DFT results

* orthorhombic In4P3As (Amm2): PET-OMat-S (machine-learned potential) mean atomic volume 27.2 Å3/atom
* tetragonal sodium indate (NaInO2) (P4mm): SevenNet-l3i5 (machine-learned potential) mean atomic volume 14.5 Å3/atom
* orthorhombic Re5FeSn2 (Amm2), pressurized to 15 GPa: r²SCAN net magnetization 0.28 μ_B/atom
* Heusler Co2FeSi: RPBE net magnetization 1.40 μ_B/atom; vs measured: saturation moment per atom 1.5 μB (L2_1, ordered bulk samples)
* orthorhombic Co2FeAl (Cmmm): GGA-PBEsol net magnetization 1.22 μ_B/atom; vs measured: Co2FeAl (Fm-3m): saturation moment per atom 1.35 μB (polycrystal, 4.2 K, SQUID magnetometry)
* HfNbN2 (P-6m2): optB88-vdW DOS within ~0.2 eV of EF 0.348 states/eV per atom, Fermi velocity averaged over the Fermi surface 4.507 10⁵ m/s
* trigonal Zn5HgSe5Te (P3m1): PET-OMat-S (machine-learned potential) (remark: without LO-TO splitting) highest phonon wavenumber at q = 0 (without LO–TO splitting) 223 1/cm
* GeSb2SeTe3, two-dimensional (2D) nanosheet, uniaxial strain εxx = +1%, x ∥ shortest lattice vector: LDA E_strained − E_unstrained 0.610 meV per atom, uniaxial stress (tension positive) 0.944 N/m
* trigonal Ba3SrTa2O9 (P-3m1), biaxial ε∥ = +0.8%, (11-20) plane: HSEsol theoretical electronic band gap 4.94 eV
* trigonal Hg2Sb2Te5 (P3m1), P3m1-ordered, unlike-pair fraction 43%: r²SCAN DOS within ~0.4 eV of EF 0.408 states/eV per atom
* NiO8Cl2, two-dimensional (2D) nanosheet: GGA-PBE largest atomic spin magnetic moment 1.625 μB
* Pb2CuTeO6 (I4/m), +1% biaxial strain in the (001) plane: r²SCAN out-of-plane strain ε⊥ for the (001) orientation -1.456 %
* tetragonal HfZrNbN3 (I4mm): GGA-PBEsol theoretical electronic band gap 0.00 eV
* CoMoSi2 (P4/mmm): optB86b-vdW theoretical electronic band gap 0.00 eV
* monoclinic Ge3Si13 (Cm), biaxial ε∥ = -1.6%, (001) plane: GFN1-xTB (tight binding) theoretical lowest direct band-gap energy E_dir 0.730 eV
* hexagonal Mn6InSb (P-6m2), in the ferromagnetic phase: MS2 (remark: doubtful: it includes the strain energy of another functional's geometry) E_f 0.07 eV/atom